DFT results

Compound	Space group	Case	Functional	Remark	Result	observed
Zn3SeTe2	#21	+1.5% (001) biaxial strain	HLE17	-	computed lowest direct bandgap 0.708 eV	-
CaTi2O4-type MgAl2O4	-	+3.6% biaxial strain in (001), no Poisson relaxation	HSE	-	computed lowest direct bandgap 6.307 eV	-
Sc2IrCoGa4	#38	+2% (001) biaxial strain	SevenNet-0 (machine-learned potential)	-	total energy per atom referenced to zero strain 6.428 meV/atom; mean biaxial stress (tension positive) 3.075 GPa	-
ordered HgSe0.6Te0.4	#44	-	Stillinger-Weber (force field)	-	incompressibility 47 GPa	-
Sn3Ge12C	#156	-	MACE-MPA-0 (machine-learned potential)	without LO-TO splitting	highest optical phonon frequency at Γ 446 cm^-1	-
ordered Zr0.75Ti0.25Se2	#65	uniaxially strained by -1.5% along [010]	GFN1-xTB (tight binding)	-	total energy per atom referenced to zero strain 2.023 meV/atom; uniaxial stress (tension positive) -1.768 GPa	-
ordered MnRu2Sb0.25As0.75	#221	[001] axis strained by -2.25%, remaining dimensions unchanged	GGA-PBEsol	-	mean NN distance 2.555 Å; d_min(Ru–first shell) 2.525 Å; first-shell Ru bond distance (max.) 3.078 Å	-
Ag3HfF7	#160	-	r²SCAN	-	formation enthalpy -2.54 eV per atom	-
Cd2Mg4Se3Te3	#156	-	GGA-PBEsol	-	average volume per atom 30.1 Å³/atom	-
CdZrSi2O7	#5	-	HSE	-	theoretical density 4.540 g/cm3; mean NN distance 1.719 Å; a-axis lattice constant 6.812 Å; lattice constant b 8.639 Å; c lattice constant 4.738 Å; cell angle beta (conventional cell) 102.8 degrees	-
Ti6AlGa2N3	#12	-	HSE	-	computed energy band gap 0.00 eV	-
Au2CuSb	#123	at the lattice parameters of Au2CuBi	HSE	-	computed energy band gap 0.00 eV	-
pyrite-type PtN2	-	uniaxially strained by +1.5% along [001]	GGA-PBEsol	-	total energy per atom referenced to zero strain 4.651 meV/atom; uniaxial stress (tension positive) 10.56 GPa	-
γ-GaSe	R3m	-	HSE06+D3	-	computed energy band gap 1.89 eV	band gap 2.1 eV (Photoluminescence)
Fe4SnC2Se	#187	-	LAK	doubtful: it includes the strain energy of another functional's geometry	formation enthalpy 0.61 eV per atom	-
Sn4H8N2S2	#15	-	DFT-LDA	-	computed lowest direct bandgap 1.612 eV	-
TaRh6Al5	Cmmm	-	GGA-PBEsol	without LO-TO splitting	highest optical phonon frequency at Γ 349 cm^-1	-
Y2HfN2S2	#139	at the lattice parameters of La2HfN2S2	HSE	-	computed energy band gap 1.88 eV	-
CoRhAs2	#11	-	r²SCAN	-	minimum Rh–neighbor distance d_min 2.434 Å	-
Zr5Ni2Pd	#115	-	r²SCAN	-	electronic DOS in a window of about ±0.2 eV centered on the Fermi energy 0.843 states/eV per atom	-
ilmenite-type ZnTiO3	R-3	-	GGA-PBEsol	-	a-axis lattice constant 5.068 Å; c lattice constant 13.84 Å; theoretical density 5.218 g/cm3; mean NN distance 1.902 Å	a = 5.08, c = 13.933 Å (ilmenite), density 5.16 g/cm³
TiRhCoCu	#216	-	SCAN	-	net spin moment 0.17 μB/atom	-
ZrAuSn	#62	-	SCAN+rVV10	doubtful: it includes the strain energy of another functional's geometry	formation enthalpy -0.65 eV per atom	-
MgMnCu2N	P4/mmm	-	GGA-PBEsol	not the ground state	electronic DOS in a window of about ±0.2 eV centered on the Fermi energy 0.398 states/eV per atom; DOS spin polarization near EF -31.27 %; largest local spin magnetic moment μ_spin 2.598 μ_B; magnetocrystalline anisotropy energy (MAE, easy axis positive) -0.049 meV/atom; volumetric magnetocrystalline anisotropy Kmc (positive for easy axis, negative for easy plane) -0.664 MJ/m³; local orbital moment on the most magnetic species 0.030 μ_B	-
FeV2S6	C2/m	-1% uniaxial strain along [010]	r²SCAN+D3(BJ)	-	electronic DOS in a window of about ±0.2 eV centered on the Fermi energy 0.311 states/eV per atom; total energy per atom referenced to zero strain 0.728 meV/atom; uniaxial stress (tension positive) -1.505 GPa	-
SnZn4SSe4	#160	-	rev-vdW-DF2	-	formation enthalpy -0.47 eV per atom	-
Co3Si	#194	uniaxially strained by +1% along [0001]	GFN1-xTB (tight binding)	-	average volume per atom 10.5 Å³/atom	-
rock-salt SiC	#225	-	GFN1-xTB (tight binding)	-	average volume per atom 9.2 Å³/atom	SiC (R3m): volume 10.36 Å³/atom (diffraction)
NdSH	P4/nmm	-	SevenNet-0 (machine-learned potential)	-	average volume per atom 17.4 Å³/atom	-
Li8TeSe3O16	#3	-	r²SCAN	-	photon energy at which the absorption coefficient reaches 10 μm⁻¹ 3.521 eV; reflectance R at λ = 589 nm 10.68 %; refractive index at 589 nm 1.971; extinction coefficient at 589 nm 0.000; refractive index at 193 nm 1.899; extinction coefficient at 193 nm 0.232	-
PdCu	#166	3 GPa	DFT-LDA	-	electronic DOS in a window of about ±0.2 eV centered on the Fermi energy 0.438 states/eV per atom; average Fermi velocity 6.735 10⁵ m/s	-
Ca3AlN3	Cmcm	-	SevenNet-l3i5 (machine-learned potential)	-	lowest zone-center optical phonon frequency (negative if imaginary) 69.81 cm^-1	-